First-principles data

tetragonal Ir5Rh3 (#123)
functional: HSE06
atomic volume: 13.8 Å^3/atom

triclinic RbScZnBrCl5 (#1)
functional: PBEsol
atomic volume: 29.4 Å^3/atom

tetragonal NaLiTeO4 (#82), uniaxially strained by +1.6% along [110]
functional: PBEsol
atomic volume: 16.4 Å^3/atom

cubic LiScIrAs (#216)
functional: PBEsol
atomic volume: 14.7 Å^3/atom

tetragonal Ti2GeSi3 (#123)
functional: BEEF-vdW
atomic volume: 14.7 Å^3/atom

hexagonal YTeH (#187), uniaxially strained by -3.6% along [0001]
functional: r2SCAN
atomic volume: 19.2 Å^3/atom

orthorhombic HOF (#19)
functional: vdW-DF-cx
remark: doubtful: it relaxed to a cell whose proportions differ from the given one's by over 8%
atomic volume: 9.7 Å^3/atom

BaCaZr2O6 (Imm2)
functional: SevenNet-l3i5+D3(BJ) (machine-learned potential)
atomic volume: 14.2 Å^3/atom

cubic LiTiRhPb (#216), at 10 gigapascals
functional: r2SCAN
atomic volume: 15.0 Å^3/atom

ZrPt2S2Se4 (P3m1)
functional: r2SCAN+D3(BJ)
atomic volume: 21.8 Å^3/atom

orthorhombic Cu2ZnI2Cl2 (#35)
functional: PBEsol
atomic volume: 25.4 Å^3/atom

tetragonal KRbGa2Te4 (#97)
functional: rSCAN
atomic volume: 33.5 Å^3/atom

Heusler AuAgZn2
functional: rSCAN
atomic volume: 15.5 Å^3/atom
measured: volume = 15.60 Å³/atom (diffraction)

tetragonal Na2BrCl (#129), SL with (m, n) = (4, 4)
functional: PBEsol
atomic volume: 24.0 Å^3/atom

rhombohedral CaBi2HfO6 (#146), at 6 gigapascals
functional: PET-OMat-S+D3(BJ) (machine-learned potential)
atomic volume: 14.0 Å^3/atom

hexagonal silicon(IV) oxide (SiO2) (#182)
functional: HSE06
atomic volume: 15.9 Å^3/atom
measured: SiO2 (P3221): volume = 12.55 Å³/atom (diffraction)